DFT results

SiGe5N8 (space group Pm), +0.75% biaxial strain in the (010) plane by r²SCAN -> mean atomic volume 12.2 Å^3/atom
ZrTi3Si4 (space group Pm) by PET-OMat-S (machine-learned potential) -> mean atomic volume 15.7 Å^3/atom
tausonite (SrTiO3) by BLYP -> mean atomic volume 12.6 Å^3/atom; vs expt.: volume = 11.85 Å³/atom (diffraction)
tetragonal BaRu2Sb2S (space group P4/mmm, tetragonal) by PBEsol -> mean atomic volume 22.2 Å^3/atom
Sb (space group I41/amd) by TPSS -> mean atomic volume 29.0 Å^3/atom; vs expt.: Sb (R-3m): volume = 29.99 Å³/atom (78 K, diffraction)
orthorhombic ordered PbZr0.5Ti0.5O3 (space group Imm2, orthorhombic) by LDA -> mean atomic volume 12.9 Å^3/atom
rhombohedral Li3ZnSn (space group R3m, rhombohedral) by PET-MAD-S 1.6 (machine-learned potential) -> mean atomic volume 16.7 Å^3/atom
monoclinic AgCuAl (space group C2/m, monoclinic), +1.5% biaxial strain in the (001) plane by r²SCAN -> mean atomic volume 14.6 Å^3/atom
tetragonal LiCu2Al2 (space group P4/nmm, tetragonal) by PBEsol -> mean atomic volume 15.6 Å^3/atom
triclinic In2Ga5As7 (space group P1, triclinic), +2.4% biaxial strain in the (100) plane by PET-MAD-S 1.6 (machine-learned potential) -> mean atomic volume 25.2 Å^3/atom
MgTe (space group Fm-3m), +2% uniaxial strain along [111] by PBE+D3(BJ) -> mean atomic volume 25.6 Å^3/atom; vs expt.: unstrained MgTe (P63mc): volume = 32.42 Å³/atom (diffraction)
orthorhombic Ba2TiSnO6 (space group Pmm2, orthorhombic) by PBE -> mean atomic volume 14.0 Å^3/atom
BeIBr (space group Ima2), -3.6% biaxial strain in the (001) plane by r²SCAN+D3(BJ) -> mean atomic volume 29.8 Å^3/atom
orthorhombic HfPtSi (space group Pnma, orthorhombic), +0.5% biaxial strain in the (001) plane by PET-OMat-S+D3(BJ) (machine-learned potential) -> mean atomic volume 15.8 Å^3/atom; vs expt.: unstrained HfPtSi (Pnma): volume = 15.91 Å³/atom (diffraction)
rhombohedral LiBiTi2O6 (space group R3, rhombohedral), +2% biaxial strain in the (0001) plane by r²SCAN+SOC -> mean atomic volume 11.9 Å^3/atom
monoclinic CdMnS2 (space group Cm, monoclinic), +1.2% uniaxial strain along [100] by LDA -> mean atomic volume 21.8 Å^3/atom
orthorhombic RuPdGe2 (space group Pmn2_1, orthorhombic), -1.5% biaxial strain in the (100) plane by r²SCAN -> mean atomic volume 15.1 Å^3/atom
thortveitite-type Cd2V2O7, -3.6% biaxial strain in the (001) plane by PET-MAD-S 1.6 (machine-learned potential) -> mean atomic volume 13.7 Å^3/atom; vs expt.: unstrained Cd2V2O7 (P-1): volume = 12.79 Å³/atom (296 K, diffraction)
monoclinic GeSi2O6 (space group C2, monoclinic), +2% biaxial strain in the (001) plane by PBEsol -> mean atomic volume 13.5 Å^3/atom
cubic Pb2ZrSnO6 (space group Fm-3m, cubic) by PBEsol -> mean atomic volume 13.8 Å^3/atom
trigonal LaYO3 (space group P3m1, trigonal) by vdW-DF-cx -> mean atomic volume 14.8 Å^3/atom
tetragonal NbZrCN (space group P4/mmm, tetragonal), at 12 GPa by PET-OMat-S (machine-learned potential) -> mean atomic volume 11.3 Å^3/atom
Co2Pt2GaGe (space group P-6m2) by PBEsol -> mean atomic volume 13.4 Å^3/atom
tetragonal CuIn (space group P4/mmm, tetragonal), started as P4/mmm by PET-OMAD-S (machine-learned potential) -> mean atomic volume 16.6 Å^3/atom
monoclinic BiSbTe3 (space group P2/m, monoclinic), +3% uniaxial strain along [010] by vdW-DF-cx -> mean atomic volume 33.8 Å^3/atom
hcp Pd (space group P63/mmc) by r²SCAN -> mean atomic volume 15.0 Å^3/atom; vs expt.: Pd (Fm-3m): volume = 14.75 Å³/atom (diffraction)
rhombohedral Mg2TiGeO6 (space group R3, rhombohedral), -0.8% uniaxial strain along [0001] by PBEsol -> mean atomic volume 10.0 Å^3/atom
tetragonal PbCdSe2 (space group I4/mcm, tetragonal) by r²SCAN -> mean atomic volume 25.4 Å^3/atom
rhombohedral LiMnPO4 (space group R-3, rhombohedral) by PBE (remark: not the ground state) -> mean atomic volume 12.2 Å^3/atom; vs expt.: LiMnPO4 (Pnma): volume = 10.81 Å³/atom (diffraction)
orthorhombic Cd2HgSTe2 (space group Imm2, orthorhombic) by PBEsol -> mean atomic volume 31.0 Å^3/atom
tetragonal ZnSnO2 (space group P4/nmm, tetragonal) by PBE+D3(BJ) -> mean atomic volume 14.8 Å^3/atom
In3NPAs (space group P3m1) by PET-OMat-S (machine-learned potential) -> mean atomic volume 23.8 Å^3/atom